DFT results

orthorhombic MnFe3Co3Pt [Pmm2], biaxial ε_∥ = +1.6%, (010) plane | PBEsol+DMFT | computed band gap 0.0 eV
Co2Ni2GeSi [P4mm] | DFT-PBEsol | compression modulus 205 GPa
monoclinic Ca4Sn2S3O5 [Pm], +1% (001) biaxial strain, out-of-plane dimension fixed | DFT-r2SCAN (remark: doubtful) | hole effective mass (harmonic mean over directions) 0.876 m₀
rhombohedral Pb3In4O9 [R32] | LAK (remark: doubtful: it includes the strain energy of another functional's geometry) | ΔE_f -1.6 eV atom⁻¹
cubic BaZrF6 [Fm-3m] | DFT-PBEsol | median energy of optical transitions 11.56 eV
orthorhombic Ga3Al3N5Sb [Pmm2] | SevenNet-0 (machine-learned potential) (remark: without LO-TO splitting) | highest Γ-point phonon frequency 666 1/cm
Pb2Zn3S5 [R3m], at 4.5 GPa | DFT-r2SCAN | mean atomic volume 23 Å³ per atom
GaAl2B2Sb5 [R3m], at 4 GPa | DFT-r2SCAN | a-axis lattice constant 4.025 Å | c 100.4 Å | mass density 5.334 g/cc | mean nearest-neighbour (NN) spacing 2.417 Å | shortest B–neighbor distance in the first coordination shell 2.250 Å | largest B–ligand distance in the first coordination shell 2.417 Å
tetragonal HfVSb [I4/mmm] | PET-MAD-S 1.6 (machine-learned potential) | ΔE_f -0.4 eV atom⁻¹
triclinic C8H6CrO4 [P-1] | DFT-HSE06 | computed band gap 4.1 eV
MgGeN2 [R-3m], +1% uniaxial strain along [1-100] | r²SCAN+D3(BJ) | computed band gap 3.0 eV [expt.: MgGeN2 (Pna21): band gap 4.28 eV (film, optical transmittance)]
hexagonal La3RhAl3Sn2 [P-62m] | PET-MAD-S 1.6 (machine-learned potential) | frequency of the lowest Γ-point optical mode (negative values denote imaginary frequencies) 78.83 1/cm
monoclinic Sc3WN4 [P2/c] | DFT-PBEsol | ΔE_f -1.7 eV atom⁻¹
hexagonal Fe3Sn [P6_3/mmc], biaxial ε_∥ = -0.5%, (10-10) plane | DFT-PBEsol | density of states within about 0.2 eV of the Fermi energy 0.667 states/eV per atom | spin polarisation in the vicinity of the Fermi level -8.00 % | maximum site-projected spin moment 2.235 μ_B | energy difference ΔE with respect to the unstrained lattice 0.584 meV per atom | mean in-plane stress σ_∥ (positive = tensile) -1.359 GPa [expt.: unstrained Fe3Sn (P63/mmc): ordered moment 2.27 μB (single crystal, for Fe, 2 K, SQUID saturation magnetisation per Fe)]
monoclinic GaAl5P4As2 [Cm], +2% (001) biaxial strain, out-of-plane dimension fixed | DFT-PBEsol | hole effective mass (harmonic mean over directions) 0.320 m₀ | energy difference ΔE with respect to the unstrained lattice 9.581 meV per atom | mean in-plane stress σ_∥ (positive = tensile) 3.513 GPa
rhombohedral MnNi2Al4 [R-3m] | DFT-PBEsol | total magnetic moment per atom 0.3 μB/atom
Zr2I5Cl [Amm2] | PET-OMat-S+D3(BJ) (machine-learned potential) (remark: without LO-TO splitting) | highest Γ-point phonon frequency 281 1/cm
BiAlBr6 [R-3] | SevenNet-0 (machine-learned potential) | c44 17.54 GPa | Poisson's ratio from the Hill-averaged bulk and shear moduli 0.190 | longitudinal sound velocity v_l (polycrystalline) 2.684 km s⁻¹ | v_t (polycrystal) 1.661 km s⁻¹ | elastic Debye temperature θ_D 171.9 K
tetragonal La2Ni2In [P4/mbm], biaxial ε_∥ = +3.6%, (100) plane | DFT-r2SCAN | mean atomic volume 23 Å³ per atom
3R-MoSe2, uniaxial [0001] strain of +1% | HSE06+D3 | computed band gap 1.5 eV [expt.: MoSe2 (R3m): optical gap 1.54 eV (nanostructure, 1 layer, photoluminescence)]
trigonal Ga3B3As4Bi2 [P3m1], uniaxial [11-20] strain of +4.5% | DFT-r2SCAN | a-axis lattice constant 3.879 Å | c 18.96 Å | mass density 6.274 g/cc | mean nearest-neighbour (NN) spacing 2.268 Å | shortest Ga–neighbor distance in the first coordination shell 2.408 Å | average transverse strain -0.880 %
V10Ru [C2/m] | DFT-HSE06 | mean atomic volume 13 Å³ per atom
C4Cl3CoO4Si [R3], at 4.5 GPa | HSE06+D3 | effective mass of electrons 3.55 m₀
B2 TiRu [Pm-3m] | DFT-r2SCAN | mass density 8.541 g/cc | mean nearest-neighbour (NN) spacing 2.659 Å | a-axis lattice constant 3.071 Å | ⟨d_NN⟩ (Ti site, 8-fold coordination) 2.659 Å [expt.: a = 3.06 Å (CsCl type)]
tetragonal LiSr2RuO6 [I4/m] | N12 | ΔE_f -1.8 eV atom⁻¹
rhombohedral InGa3Al3As7 [R3m], biaxial ε_∥ = -1.5%, (0001) plane | DFT-HSE06 | effective mass of electrons 0.09 m₀
tetragonal Rh5Pt4 [I4/mmm] | DFT-r2SCAN | computed band gap 0.0 eV
orthorhombic ZrCuAl [Imma], uniaxial [010] strain of +3% | DFT-r2SCAN | largest Cu–ligand distance in the first coordination shell 2.584 Å | average transverse strain -0.590 %
trigonal K2RuH6 [P-3m1] | DFT-r2SCAN | mass density 2.856 g/cc | mean nearest-neighbour (NN) spacing 1.870 Å | a-axis lattice constant 5.956 Å | c 3.508 Å | average distance from the H site to its first coordination shell 1.669 Å
orthorhombic HfCoNiSi2 [Cccm] | SCAN (remark: doubtful: it includes the strain energy of another functional's geometry) | ΔE_f -0.7 eV atom⁻¹
Mg2RuH6 [Fm-3m] | MS2 | mean atomic volume 8 Å³ per atom
tetragonal CdS [P4_2/mnm] | DFT-HSE06 | ΔE_f -0.7 eV atom⁻¹ [expt.: CdS (α (hexagonal), P63mc): formation enthalpy -162 kJ/mol, or -0.84 eV/atom (298 K)]